PBEsol+SOC run on alpha-tin finished: density of states N(E) averaged over approximately E_F ± 0.2 eV = 0.070 states/eV per atom
LDA+U run on trigonal CoZnO₂ (space group P3m1), +0.75% equibiaxial strain in (0001) (remark: not the ground state) finished: computed E_g = 0.82 eV
r2SCAN+D3(BJ) run on tetragonal TaMoC₂ (space group P4/mmm), +2% [110] uniaxial strain finished: density of states N(E) averaged over approximately E_F ± 0.2 eV = 0.448 states/eV per atom, strain energy = 8.285 meV/atom, σ_uniaxial (tensile > 0) = 12.31 GPa
PBE run on monoclinic Ga₆As₅Sb (space group Cm) (remark: doubtful: it includes the strain energy of another functional's geometry) finished: E_f = -0.28 eV per atom
PET-MAD-S 1.6 (machine-learned potential) run on tetragonal Zr₂N₂O (space group I4/mmm), P = 3 GPa finished: lowest ω_opt(Γ) (< 0 if imaginary) = 143.5 1/cm
r2SCAN run on orthorhombic MgInAlO₄ (space group Imma), -0.75% equibiaxial strain in (001) finished: hole effective mass (harmonic mean over directions) = 1.452 mₑ, strain energy = 0.943 meV/atom, mean in-plane stress σ_∥ (positive = tensile) = -1.671 GPa
PBEsol run on tetragonal Al₃Sn (space group I4/mmm) (remark: doubtful) finished: mean Fermi speed = 10.90 10⁵ m/s
PBE run on hexagonal Co₅Cu (space group P-6m2), +1.5% equibiaxial strain in (0001) finished: density of states N(E) averaged over approximately E_F ± 0.2 eV = 0.877 states/eV per atom, spin polarization near the Fermi level = -62.83 %, maximum site-projected spin moment = 1.626 μ_B, strain energy = 5.935 meV/atom, mean in-plane stress σ_∥ (positive = tensile) = 5.791 GPa
SevenNet-0 (machine-learned potential) run on Ga2PBr (space group P4/mmm) (remark: without LO-TO splitting) finished: highest-frequency Γ mode without LO–TO splitting = 116 1/cm
PBEsol run on tetragonal BaAl₂HfO₆ (space group I-42m) finished: E_f = -2.96 eV per atom
PBE+rVV10L run on orthorhombic Ca₂ScNbO₆ (space group Pmm2) finished: computed minimum vertical band gap = 2.556 eV
PBEsol run on orthorhombic Rb₂Zn₃GeAs₄ (space group C222), -2% equibiaxial strain in (001) finished: cell length a = 5.641 angstrom, unit-cell parameter b = 14.26 angstrom, c = 5.843 angstrom, density ρ = 5.223 g/cc, nearest-neighbor distance averaged over all atoms = 2.708 angstrom, shortest Zn–neighbor distance in the first coordination shell = 2.541 angstrom
PBE run on RuPt3GeSi3 (space group Pm) finished: density ρ = 11.44 g/cc, nearest-neighbor distance averaged over all atoms = 2.439 angstrom, cell length a = 5.538 angstrom, unit-cell parameter b = 3.591 angstrom, c = 6.155 angstrom, conventional unit-cell parameter β = 90.43 degrees
LDA run on β-silicon nitride finished: volume = 10.3 Å³/atom; vs measured: volume 10.39 Å³/atom (150 K, diffraction)
MEAM (force field) run on orthorhombic Co₄Pd (space group Cmcm), +1.5% [100] uniaxial strain finished: volume = 12.0 Å³/atom
LDA run on rhombohedral InScZnO₄ (space group R3m) finished: E_f = -2.45 eV per atom
GW (G0W0 from PBE) run on cubic titanium dioxide (space group Fd-3m), -1.6% [001] uniaxial strain finished: computed E_g = 5.35 eV; vs measured: unstrained TiO2 (phase not stated): band gap 3.2 eV
PBE run on monoclinic Sc₂GaAl₃N₆ (space group C2/m), C2/m ordering, 57% unlike pairs finished: volume = 9.8 Å³/atom
LDA run on alpha-germanium monosulfide finished: computed E_g = 0.65 eV; vs measured: band gap 1.69 eV (orthorhombic layered, 80 K, optical absorption)
PET-OMat-S (machine-learned potential) run on trigonal HfWVC₃ (space group P-3m1), P-3m1 ordering, 0% unlike pairs finished: E_f = -0.40 eV per atom
revPBE run on bcc molybdenum finished: total DOS at the Fermi energy = 0.600 states/eV per atom, mean Fermi speed = 7.949 10⁵ m/s, G_Hill = 119.9 GPa, E_Hill = 311.5 GPa, C11 = 457.4 GPa, C12 = 159.0 GPa; vs measured: shear modulus 122.9 GPa, Young's modulus 324 GPa (wire), C11 462 GPa (single crystal, 300 K), C12 179 GPa (single crystal)
LDA run on tetragonal SnPbSeTe (space group P4/mmm), +3% strain along the [001] axis, no transverse cell relaxation finished: strain energy = 10.39 meV/atom, σ_uniaxial (tensile > 0) = 3.598 GPa
MACE-MPA-0 (machine-learned potential) run on CsAgF3 perovskite (space group I4/mcm), +4.5% biaxial strain in the (001) plane finished: volume = 19.8 Å³/atom; vs measured: unstrained CsAgF3 (I4/mcm): volume 17.94 Å³/atom (diffraction)
PBEsol run on Sn3GeO8 (space group Pmmm), -1% biaxial strain in the (001) plane finished: computed E_g = 0.93 eV